DFT results

| compound | space group | case | observed | functional | calculated E<sub>gap</sub> [eV] |
|---|---|---|---|---|---|
| Bi4S3Te3 | C2/m | sheet, 1 layer | bulk Bi2Te1.5S1.5 (alloy, R-3m): band gap 0.2 eV (ARPES at 10-80 K) | PBE+D3(BJ) | 0.47 |
| TaNbP2 | Imm2 | (100) surface, 6.7 Å film | - | HSE03 | 0.00 |
| (001)-oriented zinc tungstate surface | P2/c, no. 13 | film 7.5 angstroms in thickness | - | PBE | 2.74 |
| In<sub>2</sub>BAlN<sub>4</sub> | I-4, no. 82 | - | - | PBE0+D4 | 3.24 |
| HInO2 | Pmn21 | - | optical gap 3.7 eV (at an unstated temperature, by diffuse reflectance, on a powder) | PW91 | 1.91 |
| YAlInN3 | P3m1 | - | - | r²SCAN | 2.00 |
| (11-20)-oriented wurtzite aluminum antimonide surface | - | film 10.9 angstroms in thickness | bulk AlSb (sphalerite, F-43m): band gap 1.58 eV (300 K, indirect) | MS2 | 1.35 |
| half-Heusler HfNiSi | - | - | - | PBEsol | 0.72 |
| Ge2Si3 | C2/m | (001) surface, 10.6 Å film, hydrogen-capped | - | PBE0@PBE | 2.57 |
| CdHgSSe | R3m, no. 160 | - | - | HSEsol | 0.67 |
| stishovite (silica) | - | - | optical gap 8.75 eV (single crystal, 290 K, optical absorption threshold) | HSE06@PBE | 7.16 |
| cadmium metasilicate | R32, no. 155 | - | CdSiO3 (P21/c): band gap 5.1 eV (powder, 10 K, synchrotron UV-VUV luminescence excitation edge) | PBE | 1.54 |
| (100)-oriented aluminum niobate surface | Cmmm, no. 65 | film 9.5 angstroms in thickness | - | HSE06 | 0.66 |
| chalcopyrite ZnSiP2 | I-42d | (110) surface, 5.7 Å film | bulk ZnSiP2 (I-42d): band gap 2.07 eV (experimental pseudodirect gap quoted from Landolt-Börnstein) | HSE06@PBE | 0.91 |
| Rb<sub>2</sub>In<sub>2</sub>Br<sub>3</sub>F<sub>3</sub> | R3m, no. 160 | - | - | PBE+D3(BJ) | 2.32 |
| Cd4TeSe3 | P-43m | - | - | BLYP+D3(BJ)+SOC | 0.26 |